First-principles data

## CsCl-type nickel beryllide, spin-unpolarized
r2SCAN results
G: 70.8 GPa
tensile modulus: 190 GPa
experimental value: NiBe (Pm-3m): Young's modulus = 186 GPa

## (113)-oriented Ga₂ZnNi₉ surface in P4/mmm
RPBE results
energy of adsorption of COOH (GGA-RPBE): -0.68 eV
energy of adsorption of HCOO (GGA-RPBE): -0.94 eV
COOH adsorption energy minus HCOO adsorption energy using the RPBE functional: 0.26 eV

## CdMgBaTe₃ in Cmcm, neutral Ba monovacancy (V_Ba)
r2SCAN results
change in net spin moment caused by a single vacancy: 0.00 μ_B

## Cd₁₄GeTe₁₆ in P1
HSE06 results
calculated bandgap energy: 1.23 eV

## W₆Y₃Sr₄Ba₂N₁₈ in C2/m
r2SCAN results
bulk elastic modulus: 152 GPa

## (0001)-oriented Ti₆BiS₁₃Br surface in R3
r2SCAN+rVV10 results
γ_surf: 0.10 J m⁻²

## AlGaBeGeN₄ in Pc
r2SCAN results
crystal density: 4.84 g/cc
decomposition energy (negative if stable): 20 meV/atom
E_coh: 5.09 eV/atom

## Hf₇Sc₆NaN₁₄ in R3̄
r2SCAN results
net magnetic moment μ: 0.00 μ_B/atom

## (0001)-oriented Hg₄Ti₃B₄ surface in P3̄m1
r2SCAN+rVV10 results
γ_surf: 0.65 J m⁻²

## Mn₄Co₂O₁₁ in C2/c
r2SCAN+U results
G: 149 GPa
tensile modulus: 368 GPa

## (0001)-oriented Ga₆ZnNi₄Ge₂ surface in R3̄m, spin-unpolarized
r2SCAN results
γ_surf: 0.96 J m⁻²

## ZnZr₅ScSb in Pmm2
r2SCAN+rVV10 results
net magnetic moment μ: 0.00 μ_B/atom

## Zr₃SbO₈ in P1
r2SCAN results
heat of formation: -3.14 eV/atom

## HfSc₂MgTe₆ in P3̄1m
G0W0 with spin-orbit coupling results
calculated bandgap energy: 1.14 eV

## Ho₂Ba₃O₅Cl₂ in I4/mmm
HSE06 results
remark: 4f levels left out
calculated minimum vertical gap between the valence and conduction bands: 5.16 eV
calculated SOC-corrected band gap: 5.04 eV

## VSbO₅ in P2₁/c
r2SCAN+U+rVV10 results
calculated bandgap energy: 1.66 eV

## ScTi8N9 in I4/mmm, (001) surface
r2SCAN results
γ_surf: 1.46 J m⁻²

## Ga₂Co in Fddd
r2SCAN+rVV10 results
crystal density: 8.40 g/cc
decomposition energy (negative if stable): 144 meV/atom
E_coh: 3.75 eV/atom
density of states at the Fermi level: 0.16 per eV per atom

## Ba₆Ti₃O₁₄ in C2/c
r2SCAN+rVV10 results
G: 58 GPa
tensile modulus: 147 GPa

## (010)-oriented AlMoSi surface in Fdd2
r2SCAN results
work function: 4.13 eV

## YPr₂Na₃O₆ in C2/c
r2SCAN+rVV10 results
electron effective mass: 1.02 m_0

## AlGaYbSe₂S₂ in P4
r2SCAN results
net magnetic moment μ: 0.00 μ_B/atom

## SrRuO₅ in P1̄
r2SCAN results
bulk elastic modulus: 55 GPa

## molybdenite (moly disulfide) in P6₃/mmc
r2SCAN+rVV10 results
crystal density: 4.90 g/cc
decomposition energy (negative if stable): -258 meV/atom
E_coh: 5.04 eV/atom
experimental value: density = 5.06 g/cm³ (hexagonal, molybdenite, 288 K), cohesive energy = 5.13 eV per atom (heats of formation)

## GaAgSi₃H₂Br₂Cl in P1̄
derived from a search for surface states (r2SCAN) results
fraction of the bulk semilocal band gap retained at the surface: 100 %

## Cu₂CaO₄ in P4/mnc
r2SCAN results
bulk elastic modulus: 77 GPa

## Pb₂SbF₇ in Fmm2
r2SCAN results
heat of formation: -2.53 eV/atom

## (001)-oriented Au₃Y surface in Pmmn
r2SCAN results
γ_surf: 0.99 J m⁻²

## Mn2Ni3Ga in I4/mmm
r2SCAN results
bulk elastic modulus: 159 GPa

## Li11ScZr4Nb4Te8O48 in P1
r2SCANh results
calculated SOC-corrected band gap: 2.50 eV
crystal density: 5.15 g/cc
decomposition energy (negative if stable): 44 meV/atom

## Co₃VTa₂ in P6₃/mmc
r2SCAN results
crystal density: 12.61 g/cc
E_coh: 5.98 eV/atom
density of states at the Fermi level: 0.865 per eV per atom

## (001)-oriented PtSc₂ surface in Pnma
r2SCAN results
work function: 3.07 eV